Computed values

1. β-Si3N4: DFT (PBE) density 3.132 g/cm³, mean distance to the nearest neighbour 1.745 Å, lattice constant a 7.662 Å, lattice constant c 2.925 Å, shortest distance from Si to another atom 1.742 Å [measured: density 3.187 g/cm³ (β, X-ray density), a = 7.608, c = 2.911 Å (β)]
2. PbGa in Pm-3m: PET-MAD-S 1.6 (machine-learned potential) energy relative to the I-4m2 structure -18.16 meV/atom
3. Ca2MnFeSi2 in P-4m2: SevenNet-0 (machine-learned potential) volume 19 Å³/atom
4. Pb3HfNb2O9 in Cmmm, +1% (100) biaxial strain: DFT (LDA) lattice constant a 5.656 Å, lattice constant b 17.23 Å, lattice constant c 4.072 Å, density 9.459 g/cm³, mean distance to the nearest neighbour 2.171 Å, shortest distance from O to its first shell of neighbours 1.983 Å
5. Ge2SnN4 in R3m: PET-OMat-S (machine-learned potential) bulk modulus 185 GPa
6. Mg4Ir10CoNiB4 in P4/m: DFT (PBE) magnetic moment 0.1 μB/atom
7. Mg2AgCd in Fm-3m, at 8 GPa: DFT (PBEsol) (remark: without LO-TO splitting) highest zone-center phonon 268 cm-1
8. CuBr, ultrathin sheet, with the lattice vectors of CuI: DFT (PBEsol) electron effective mass 0.43 m_e
9. WSSe in P3m1: PBE+D3(BJ) formation energy -0.7 eV/atom
10. Hg2ZnS2Se in P3m1, -2% uniaxial strain along [1-100]: Stillinger-Weber (force field) energy relative to the unstrained cell 2.091 meV/atom, uniaxial stress, positive in tension -1.345 GPa
11. SrAl2ZrO6 in R32: DFT (r2SCAN) lowest optical phonon at the zone centre (negative if imaginary) -220.3 cm⁻¹
12. HfPt2Te6 in C2/m: PBE+D3(BJ) density of states within about 0.2 eV of the Fermi level 0.307 states/eV per atom
13. NaLi7O4 in P-43m: DFT (PBE) volume 9 Å³/atom
14. wurtzite AlN in P63mc, uniaxial strain ∥ [0001]: +0.8%: PBEsol+D3 volume 10 Å³/atom [measured: unstrained AlN (P63mc): volume 10.43 Å³/atom (diffraction)]
15. Cd3BeS3Se in R3m, +3% [1-100]/[11-20] shear strain: optB88-vdW computed smallest direct gap 1.374 eV
16. FeV2C2 in Pnnm: DFT (PBE) magnetic moment 0.2 μB/atom
17. Cd3Se2Te in P63mc: PBE0@PBE computed band gap 1.5 eV
18. Al2PAs in Cm, -0.5% uniaxial strain along [100]: DFT (PBEsol) longest distance from Al to its first shell of neighbours 2.455 Å, mean transverse strain 0.114 %
19. Mg2SSe in P-4m2, uniaxial strain ∥ [001]: -0.8%: DFT (PBEsol) computed smallest direct gap 2.722 eV
20. SnWS5 in I4mm: DFT (PBEsol) density 3.710 g/cm³, mean distance to the nearest neighbour 2.314 Å, lattice constant a 5.917 Å, lattice constant c 11.83 Å, mean distance from the S site to its 2 nearest neighbours 2.569 Å
21. TaMn6Al3As3 in P-6m2, -3.6% biaxial strain in the (0001) plane: DFT (PBEsol) strain normal to the (0001) plane 1.073 %
22. ZrNCl, ultrathin sheet, -2.4% equibiaxial in-plane strain: DFT (PBEsol) (remark: without LO-TO splitting) highest zone-center phonon 704 cm-1
23. Tl12NFBr8 in P4/m, +1.5% [001]/[100] shear strain: DFT (PBE) mean distance to the nearest neighbour 2.939 Å, shortest distance from Br to its first shell of neighbours 3.253 Å, longest distance from Br to its first shell of neighbours 3.513 Å
24. In3GaAs4 in Cm: MACE-MPA-0 (machine-learned potential) lowest optical phonon at the zone centre (negative if imaginary) 46.88 cm⁻¹